Simulation summary

lutetium tantalate (space group I-4m2, no. 119), at the lattice parameters of ScTaO4 | MACE-MPA-0 (machine-learned potential) | elastic constant C44: 20.98 GPa | Poisson's ratio (Hill average): 0.401 | longitudinal speed of sound in a polycrystal: 5.728 km/s | transverse speed of sound in a polycrystal: 2.331 km/s | elastic Debye temperature: 329.9 K
LiSbO2 (space group R-3m) | PBE | elastic constant C44: 19.94 GPa
VTaNb2N4 (space group P3m1, no. 156) | PET-MAD-S 1.6 (machine-learned potential) | elastic constant C44: 212.1 GPa | Poisson's ratio (Hill average): 0.192 | longitudinal speed of sound in a polycrystal: 7.772 km/s | transverse speed of sound in a polycrystal: 4.801 km/s | elastic Debye temperature: 723.8 K
Hg2SSe (space group P3m1) | PET-OMat-S (machine-learned potential) | elastic constant C44: 13.49 GPa | Poisson's ratio (Hill average): 0.343 | longitudinal speed of sound in a polycrystal: 2.965 km/s | transverse speed of sound in a polycrystal: 1.449 km/s | elastic Debye temperature: 157.9 K
TaTe4 (space group P4/mcc) | PBE | elastic constant C44: 12.05 GPa
rock-salt zirconium nitride (space group Fm-3m, no. 225) | r2SCAN | elastic constant C44: 124.0 GPa | Poisson's ratio (Hill average): 0.253 | longitudinal speed of sound in a polycrystal: 8.076 km/s | transverse speed of sound in a polycrystal: 4.646 km/s | elastic Debye temperature: 669.7 K [experiment: C44 138 GPa (rock salt), Poisson's ratio 0.22 (sound velocity), Debye temperature 515 K (B1, calorimetric, computed per mole of metal atoms, not per mole of all atoms, low-temperature specific heat)]
LaEuO3 (space group P3m1, no. 156) | PBEsol | elastic constant C44: 66.80 GPa | largest spin moment on one atom: 6.036 μB | Poisson's ratio (Hill average): 0.340 | longitudinal speed of sound in a polycrystal: 4.945 km/s | transverse speed of sound in a polycrystal: 2.435 km/s | elastic Debye temperature: 329.8 K
Zn2CdHgS4 (space group P-42m, no. 111) | Stillinger-Weber (force field) | elastic constant C44: 25.96 GPa
K2TiWO6 (space group P4/mmm, no. 123) | SevenNet-0 (machine-learned potential) | elastic constant C44: 85.08 GPa | Poisson's ratio (Hill average): 0.235 | longitudinal speed of sound in a polycrystal: 7.454 km/s | transverse speed of sound in a polycrystal: 4.387 km/s | elastic Debye temperature: 621.3 K
In4TeSe2S (space group P3m1, no. 156) | SevenNet-l3i5+D3(BJ) (machine-learned potential) | elastic constant C44: 6.54 GPa
Mg4V2O9 (space group P-3c1, no. 165) | PET-MAD-S 1.6 (machine-learned potential) | elastic constant C44: 59.24 GPa | Poisson's ratio (Hill average): 0.293 | longitudinal speed of sound in a polycrystal: 8.298 km/s | transverse speed of sound in a polycrystal: 4.489 km/s | elastic Debye temperature: 693.9 K
ordered Hg0.5Zn0.5S (space group P3m1, no. 156) | Stillinger-Weber (force field) | elastic constant C44: 22.92 GPa | Poisson's ratio (Hill average): 0.354 | longitudinal speed of sound in a polycrystal: 4.498 km/s | transverse speed of sound in a polycrystal: 2.139 km/s | elastic Debye temperature: 254.5 K